First-principles data

Crystal & Space group & System & Functional & Remark & top zone-centre optical mode [cm⁻¹] & experiment \\
\hline
B1 Be2 F2 Fr1 O3 & R32 & - & DFT-r2SCAN & without LO-TO splitting & 1295 & - \\
Ag2 Al2 La1 & I4/mmm & - & DFT-HSE06 & without LO-TO splitting & 339 & - \\
Cd1 In2 N4 Si1 & I$\bar{4}$2m & pressurized to 15 GPa & DFT-r2SCAN & without LO-TO splitting & 865 & - \\
Ba1 N8 O1 Si6 & Imm2 & - & DFT-PBEsol & without LO-TO splitting & 1123 & - \\
Al2 As5 Bi2 In5 & R3m & - & DFT-PBEsol & without LO-TO splitting & 343 & - \\
Br6 K2 Th1 & P$\bar{3}$1m & +2% [11$\bar{2}$0] uniaxial strain, lateral dimensions fixed & PET-OMat-S+D3(BJ) (machine-learned potential) & without LO-TO splitting & 174 & - \\
Rb & Fddd & - & DFT-PBEsol & without LO-TO splitting & 52 & - \\
Li2TaBiO6 & R3 & - & DFT-HSE06 & without LO-TO splitting & 821 & - \\
Al2PAs & P3m1 & +2.4% biaxial strain in the (0001) plane, other dimensions held & GFN1-xTB (tight binding) & without LO-TO splitting & 366 & - \\
Cd1 Cs2 O2 & I4/mmm & - & DFT-PBEsol & without LO-TO splitting & 627 & - \\
Ac2 Br2 S1 Se1 & P$\bar{4}$m2 & +1.5% biaxial (001) strain at constant perpendicular cell length & DFT-r2SCAN & without LO-TO splitting & 205 & - \\
O1 Zn1 & P3m1 & - & DFT-PBEsol & without LO-TO splitting & 539 & O1 Zn1 (P63mc): highest zone-centre phonon = 551.7 cm⁻¹ (single crystal, 10 K, inelastic neutron scattering) \\
A15 Mo$_3$Sn & Pm$\bar{3}$n & biaxially strained by -2% in the (001) plane & DFT-HSE06 & without LO-TO splitting & 273 & - \\
Mo3 Nb1 S4 Se2 Te2 & P3m1 & - & rVV10 & without LO-TO splitting & 412 & - \\
Pd7 V1 & I4/mmm & +2% [110] uniaxial strain, lateral dimensions fixed & DFT-r2SCAN & without LO-TO splitting & 221 & - \\
Ga1 In1 O7 Zn4 & P6$_3$/mmc & - & DFT-PBEsol & without LO-TO splitting & 618 & - \\
ordered In$_{0.5}$Ga$_{0.5}$Se$_{0.75}$Te$_{0.25}$ & Cm & +2% biaxial (100) strain at constant perpendicular cell length & r2SCAN+D3(BJ) & without LO-TO splitting & 276 & - \\
Mo3 S3 Se2 Te1 & Cm & biaxially strained by -0.75% in the (001) plane & r2SCAN+D3(BJ) & without LO-TO splitting & 431 & - \\
Co1 Ni4 Pd1 & P3m1 & ε_[11$\bar{2}$0] = +2.4%, uniaxial & DFT-r2SCAN & without LO-TO splitting & 286 & - \\
S5 Sn1 Te1 Ti2 & P1 & - & rVV10 & without LO-TO splitting & 347 & - \\
KSnS3 & P-1 & -1.5% biaxial strain in the (001) plane & DFT-PBEsol & without LO-TO splitting & 461 & - \\
Pt1 V4 Zn1 & P4/mmm & - & PET-OMat-S (machine-learned potential) & without LO-TO splitting & 291 & - \\
SrNiCuGa & R3m & - & MACE-MPA-0 (machine-learned potential) & without LO-TO splitting & 210 & - \\
Mo1 S4 Zr1 & Pmmn & - & r2SCAN+rVV10 & without LO-TO splitting & 393 & - \\